Calculated properties

Q: What does DFT-LDA give for FeAlNP [P3m1] (on the lattice of FeAlNAs)?
A: The net magnetic moment μ is 0.94 μ_B/atom.

Q: What does DFT (PBEsol) give for L12 ScIr₃?
A: The ρ is 17.41 g cm⁻³, the mean nearest-neighbour distance is 2.757 Å, the cell length a is 3.899 Å and the ⟨d_NN⟩ (Ir site, 12-fold coordination) is 2.757 Å.

Q: What does GFN1-xTB (tight binding) give for ordered AlP₀.₅As₀.₅ [R3m, rhombohedral] (uniaxially strained by +1.5% along [112̄0], zero transverse strain) (remark: without LO-TO splitting)?
A: The highest optical phonon frequency at Γ is 386 cm-1.

Task: estimate the DFT-LDA result for anatase-type ZrO₂.
Answer: lowest optical phonon frequency at Γ (imaginary shown as negative) 121.0 cm-1

Task: estimate the PBE0@PBE result for Cs2LiBiBr6 [Fm-3m] (+0.5% uniaxial strain along [111]).
Answer: calculated E_gap 4.38 eV

Q: What does PBE+D3(BJ) give for ordered MoSe₁.₅Te₀.₅ [P3m1, trigonal]?
A: The calculated direct gap E_g,dir is 0.867 eV.
In experiments on MoSe1.5Te0.5 (alloy, P63/mmc), the optical gap is 1.42 eV (1 layer, photoluminescence peak).

Task: estimate the DFT (PBE) result for TiPtSi [F4̄3m, cubic].
Answer: Poisson's ratio from the Hill-averaged bulk and shear moduli 0.326, longitudinal acoustic velocity (polycrystalline average) 5.511 km s⁻¹, v_t (polycrystal) 2.799 km s⁻¹ and elastic Debye temperature θ_D 362.0 K

Task: estimate the r2SCAN meta-GGA result for K₄ZnP₂ [C222₁, orthorhombic] (+3% isotropic strain within the (001) plane).
Answer: mean atomic volume 32.8 A^3/atom
As measured, unstrained K4ZnP2 (R-3m) has a volume of 34.53 Å³/atom (diffraction).

Q: What does PET-OMat-S (machine-learned potential) give for PbTiNAs [P3m1]?
A: The mean atomic volume is 20.0 A^3/atom.

Task: estimate the PBE+D3(BJ) result for WMoP₂Cl₂ [P6̄m2, hexagonal] (under 3 GPa).
Answer: density of electronic states g(E) within roughly 0.2 eV on either side of the Fermi level 0.661 states/eV per atom

Task: estimate the DFT (PBEsol) result for FeSi-type RuSi [P213].
Answer: Poisson's ratio from the Hill-averaged bulk and shear moduli 0.294, longitudinal acoustic velocity (polycrystalline average) 6.749 km s⁻¹, v_t (polycrystal) 3.646 km s⁻¹ and elastic Debye temperature θ_D 516.7 K

Task: estimate the HSE06 hybrid DFT result for SnTiO2Se [Pmm2] (at 15 GPa).
Answer: calculated E_gap 0.00 eV

Q: What does rev-vdW-DF2 give for HgSiNP [P6̄m2, hexagonal]?
A: The E_form is 1.18 eV per atom.

Q: What does DFT (PBE) give for ZnTiCSe [R3m, rhombohedral]?
A: The elastic constant C33 is 93.39 GPa, the elastic constant C44 is 13.71 GPa and the hole effective mass (harmonic mean over directions) is 0.893 m0.

Q: What does CHGNet 0.3.0 (machine-learned potential) give for FeZnSSe [Cm, monoclinic] (+2.4% isotropic strain within the (001) plane) (remark: doubtful)?
A: The mean atomic volume is 22.1 A^3/atom.

Q: What does DFT-LDA give for AgLaI₄ [Pmc2₁, orthorhombic]?
A: The E_form is -1.34 eV per atom.